DFT results

Calculations on Yb3AuIn3Ge2 (P-62m) with GGA-PBEsol yield a mean linear thermal expansion at 300 K in the full quasi-harmonic approximation by PBEsol of 18.9 10⁻⁶/K.

Calculations on RbCaRhH$_{6}$ (F$\bar{4}$3m) with r²SCAN yield a scattering efficiency of the strongest Raman line between 1800 and 2800 cm⁻¹ of 125.3 10⁻⁹ per cm and steradian.

With r2SCAN+rVV10, we obtain for NbS2BrCl (P-1) a density of 3.91 g/cm³, an energy above competing phases of 1 meV/atom and a cohesive energy of 4.29 eV/atom.

Calculations on Mg$_{2}$Be$_{2}$As$_{3}$ (R$\bar{3}$m) with r²SCAN yield a formation energy of -0.44 eV per atom.

Calculations on NaPa$_{3}$O$_{8}$ (C2/m) (gap: HSE06, wavelength: 589, thickness: 500) with r2SCAN+rVV10 with independent particles and HSE06's gap yield an electronic permittivity by independent particles of 4.74.

Calculations on Fe$_{6}$CN$_{2}$ (C2/m) with r²SCAN yield a formation energy of 0.06 eV per atom.

With optB86b-vdW, we obtain for Zr$_{2}$PCl$_{2}$ (R$\bar{3}$m) a net magnetic moment of 0.00 μB per atom.

Calculations on TaPt$_{3}$ (Pmmn) with r²SCAN yield a net magnetic moment of 0.00 μB per atom.

Experimentally, ZrI2 (phase not stated) has a formation enthalpy of -259 kJ/mol (298 K). Calculations on ZrI$_{2}$ (R3m) with r2SCAN+rVV10 yield a formation energy of -1.02 eV per atom.

Calculations on Li$_{5}$CuIn$_{3}$ (P3m1) with r²SCAN yield a width of the hyperbolic range of photon energy of 0.00 eV, a chroma C* of 19, a lightness L* of 68, a redness a* of 19, a yellowness b* of 0.00 and a least plasma energy over polarisations of 4.89 eV.

Calculations on NbBeB (P$\bar{6}$m2) with PBEsol, at 300 K with vibrations yield a volume at 300 K with vibrations by PBEsol of 10.00 Å³ per atom.

When SnS (Pnma) is measured, the electronic permittivity is 19 (single crystal, along b, 300 K, oscillator fit to polarised far-infrared reflectivity). With r2SCAN with independent particles and optB86b-vdW's gap, we obtain for α-SnS (Pnma) an electronic permittivity by independent particles of 15.00 and a spread of the onset of absorption between polarisations of 0.30 eV.

With r2SCAN+rVV10, we obtain for Zr2AsP (R-3m) a net magnetic moment of 0.00 μB per atom.

With phonons alone in r2SCAN, at 300 K, we obtain for Tc2Al (I4/mmm) a mean free path of electrons at 300 K of 9.8 nm.

Calculations on Lu$_{5}$PtTe$_{4}$ (R$\bar{3}$m) with r2SCAN+rVV10, from the optical spectrum yield a plasma energy of the free electrons of 2.81 eV.

With r²SCAN, we obtain for TiTc$_{2}$Ge (Fm$\bar{3}$m) a net magnetic moment of 0.05 μB per atom.

Calculations on Ra$_{2}$Pt$_{2}$Ag (Immm) with r2SCAN+rVV10 yield a density of 11.59 g/cm³, an energy above competing phases of 36 meV/atom, a cohesive energy of 4.30 eV/atom and a states at Fermi level of 0.32 per eV per atom.

With r²SCAN, we obtain for Y$_{4}$Sn$_{3}$ (I$\bar{4}$3d) a net magnetic moment of 0.00 μB per atom.

With r2SCAN+rVV10, we obtain for CaLa$_{2}$GeBr$_{4}$ (P$\bar{3}$m1) a density of 4.46 g/cm³, an energy above competing phases of 5 meV/atom and a cohesive energy of 4.52 eV/atom.

Calculations on Ti$_{4}$CO$_{2}$N (R$\bar{3}$m) with r²SCAN yield a net magnetic moment of 0.00 μB per atom.

With r2SCAN+rVV10, we obtain for Cr$_{2}$GaN MAX phase a net magnetic moment of 0.00 μB per atom.

With linear response in PBEsol, we obtain for ZrTiN (Imma) an electron-phonon coupling λ of 0.26.

With r²SCAN, we obtain for KReO4 (I41/a) (temperature: 300) a lattice thermal conductivity in its best direction at 300 K by the Boltzmann equation in r2SCAN of 0.98 W/(m K), a lattice thermal conductivity in its worst direction at 300 K by the Boltzmann equation in r2SCAN of 0.93 W/(m K), a ratio of the best direction's lattice thermal conductivity to the worst's at 300 K by the Boltzmann equation in r2SCAN of 1.05, a mean lattice thermal conductivity with one isotope of each element at 300 K by the Boltzmann equation in r2SCAN of 0.95 W/(m K), a mean width of the phonons, as a share of their frequency, at 300 K by the Boltzmann equation in r2SCAN of 5.6 % and a share of the lattice thermal conductivity that is tunnelling between modes at 300 K by the Boltzmann equation in r2SCAN of 21 %.

With r2SCAN+rVV10, we obtain for Sr$_{5}$Ag$_{6}$Te$_{2}$ (P$\bar{3}$m1) a highest plasma frequency of any direction of 4.58 eV and a difference between the highest and the lowest plasma frequency of 4.06 eV.